crystal	symmetry	case	measured	method	calculated minimum direct band gap [eV]
MgTe	P63mc	at 1.5 GPa	MgTe (F-43m) at ambient pressure: band gap 3.67 eV (2 K)	DFT (PBE)	2.521
GeSiO4	Cmmm	-1% uniaxial strain along [100]	-	GW (G₀W₀@PBE)	5.120
In3GaSe4	P3m1	+1.8% shear strain between [1-100] and [0001]	-	HSE06@PBE	0.948
double perovskite LiO<sub>6</sub>ReSr<sub>2</sub>	Fm-3m	+1% axial strain in the [111] direction	-	r2SCAN meta-GGA	2.206